{"compound": "Tl2MgZnH6", "space_group": "Fm-3m", "system": "+2.4% biaxial strain in the (110) plane, other dimensions held", "method": "LDA", "theoretical minimum direct band gap [eV]": 0.631}
{"compound": "Ba4Zr3PbO12", "space_group": "Im-3m", "method": "HSE06@PBE", "theoretical minimum direct band gap [eV]": 4.333}
{"compound": "rutile-type ZrO2", "space_group": "P4_2/mnm", "method": "AM05", "theoretical minimum direct band gap [eV]": 3.607, "experiment": "ZrO2 (monoclinic, P21/c): smallest direct gap 5.3 eV (electron energy loss spectroscopy)"}
{"compound": "ordered Ga0.5Al0.5N", "space_group": "P3m1", "system": "+3.6% (0001) biaxial strain, out-of-plane dimension fixed", "method": "HSE06@PBE", "theoretical minimum direct band gap [eV]": 3.150}
{"compound": "ordered Ge0.25Si0.75O2", "space_group": "Immm", "system": "pressure: 8 GPa", "method": "GW (G0W0 from PBE)", "theoretical minimum direct band gap [eV]": 7.019}
{"compound": "LaYO3", "space_group": "P3m1", "system": "-1.5% (10-10) biaxial strain, out-of-plane dimension fixed", "method": "HSE06@PBE", "theoretical minimum direct band gap [eV]": 6.217}
{"compound": "MoSSe", "space_group": "P6_3mc", "method": "GFN1-xTB (tight binding)", "remark": "doubtful: it relaxed to a cell whose proportions differ from the given one's by over 8%", "theoretical minimum direct band gap [eV]": 1.271}
{"compound": "Mg3SSeTe", "space_group": "P3m1", "system": "+1% axial strain along [11-20] at fixed cross-section", "method": "HSE06@PBE", "theoretical minimum direct band gap [eV]": 2.140}
{"compound": "Mg2Cd4ZnS7", "space_group": "R-3m", "system": "+2% biaxial strain in the (0001) plane", "method": "HSE06", "theoretical minimum direct band gap [eV]": 1.581}
{"compound": "ordered Sn0.5Ge0.5O2", "space_group": "Cmmm", "system": "[100]–[001] shear strain: +1.5%", "method": "GW (G0W0 from PBE)", "theoretical minimum direct band gap [eV]": 2.659}
{"compound": "Pb3SnTe4", "space_group": "P4/mmm", "method": "PBE", "theoretical minimum direct band gap [eV]": 0.429}
{"compound": "GaAl2P3", "space_group": "P3m1", "system": "on the lattice of GaAl2As3", "method": "PBE", "theoretical minimum direct band gap [eV]": 1.269}